1. NbSn2S5Se (P3m1), -2.25% uniaxial strain along [11-20], other dimensions held: r2SCAN+rVV10 DOS near EF (about ±0.2 eV) 0.248 states/eV per atom, strain energy Es 5.477 meV per atom, uniaxial stress (+ tensile, − compressive) -3.483 GPa
2. PtInPb (P4/nmm), on the lattice of PtAlIn: HSE12+SOC DOS near EF (about ±0.2 eV) 0.239 states/eV per atom
3. InGe2Te3 (Immm): rMS-RPBEl DOS near EF (about ±0.2 eV) 0.344 states/eV per atom
4. Ba2Sc2P2O (I4/mmm): r2SCAN-L DOS near EF (about ±0.2 eV) 0.590 states/eV per atom
5. TiIrCu4 (F-43m), -1.2% biaxial strain in the (001) plane: HSE06 DOS near EF (about ±0.2 eV) 0.642 states/eV per atom, strain energy Es 3.867 meV per atom, mean in-plane stress (negative in compression) -4.070 GPa
6. Pt5Pd2Zn (I4/mmm): r2SCAN DOS near EF (about ±0.2 eV) 0.932 states/eV per atom
7. Ga5N3P2 (R3m): LDA DOS near EF (about ±0.2 eV) 0.047 states/eV per atom
8. HfCu2Zn (P4/mmm), on the lattice of TiCu2Zn: SCAN DOS near EF (about ±0.2 eV) 0.543 states/eV per atom, ⟨vF⟩ 6.329 10⁵ m/s
9. D023 MnPd3 (I4/mmm): HSE06 (remark: not the ground state) DOS near EF (about ±0.2 eV) 0.435 states/eV per atom, electron spin polarization in an energy window around EF -53.08 %, largest on-site spin moment 4.429 Bohr magnetons [lab value: ordered moment = 4 μB (powder, for Mn, neutron diffraction)]
10. Ni5CuGa4 (P4/mmm): revTPSS DOS near EF (about ±0.2 eV) 0.471 states/eV per atom
11. ZrTe (P-6m2), +1.2% uniaxial strain along [11-20]: r2SCAN-L DOS near EF (about ±0.2 eV) 0.164 states/eV per atom, ⟨vF⟩ 2.597 10⁵ m/s, strain energy Es 0.884 meV per atom, uniaxial stress (+ tensile, − compressive) 1.070 GPa
12. β-tungsten monoboride (Cmcm), +1.6% uniaxial strain along [010], other dimensions held: AM05 DOS near EF (about ±0.2 eV) 0.416 states/eV per atom, ⟨vF⟩ 6.442 10⁵ m/s
13. Sr2Ru4CuSb3 (P-4m2): r2SCAN DOS near EF (about ±0.2 eV) 0.679 states/eV per atom
14. Fe4Pt5Ni (P4/mmm): PBEsol DOS near EF (about ±0.2 eV) 0.887 states/eV per atom, electron spin polarization in an energy window around EF -29.86 %, largest on-site spin moment 2.850 Bohr magnetons
15. Co2Ru2GeSi (P4mm): WC DOS near EF (about ±0.2 eV) 1.110 states/eV per atom, electron spin polarization in an energy window around EF -3.38 %, largest on-site spin moment 0.968 Bohr magnetons
16. YRh2Al2 (I4/mmm): r2SCAN+rVV10 DOS near EF (about ±0.2 eV) 0.474 states/eV per atom
17. Pt3Ni (P4/mmm), +1.6% uniaxial strain along [001], other dimensions held: r2SCAN DOS near EF (about ±0.2 eV) 0.817 states/eV per atom, ⟨vF⟩ 4.896 10⁵ m/s, electron spin polarization in an energy window around EF -31.46 %, largest on-site spin moment 1.079 Bohr magnetons, strain energy Es 3.595 meV per atom, uniaxial stress (+ tensile, − compressive) 5.014 GPa
18. Co3Ga2Ge2 (R-3m): r2SCAN DOS near EF (about ±0.2 eV) 0.243 states/eV per atom
19. Ni7Co (R-3m): HISS (remark: doubtful: the cell isn't fully relaxed) DOS near EF (about ±0.2 eV) 0.240 states/eV per atom, electron spin polarization in an energy window around EF -0.16 %, largest on-site spin moment 1.994 Bohr magnetons
20. Pb2Sn2MgSe5 (R3m), on the lattice of Pb2Sn2MgS5: r2SCAN-L DOS near EF (about ±0.2 eV) 0.029 states/eV per atom
21. CrRh (Pmma), +1.8% shear strain between [010] and [001]: r2SCAN DOS near EF (about ±0.2 eV) 1.018 states/eV per atom, ⟨vF⟩ 3.525 10⁵ m/s, strain energy Es 1.390 meV per atom, shear stress τ 1.971 GPa
22. Zr2SiGe3 (C2), on the lattice of Ti2SiGe3: OFR2 DOS near EF (about ±0.2 eV) 0.293 states/eV per atom
23. Hf3PbO (Cmcm), -3% biaxial strain in the (010) plane: r2SCAN DOS near EF (about ±0.2 eV) 0.484 states/eV per atom, mean in-plane stress (negative in compression) -5.260 GPa
24. VPd3 (P63/mmc): r2SCAN DOS near EF (about ±0.2 eV) 0.682 states/eV per atom, electron spin polarization in an energy window around EF 61.91 %, arithmetic mean of the Voigt and Reuss shear moduli 62.15 GPa, Young's modulus (Voigt–Reuss–Hill average) 166.8 GPa, C11 267.3 GPa, C12 125.6 GPa [lab value: VPd3 (I4/mmm): shear modulus = 75.5 GPa (ultrasonic sound velocities at 10 MHz)]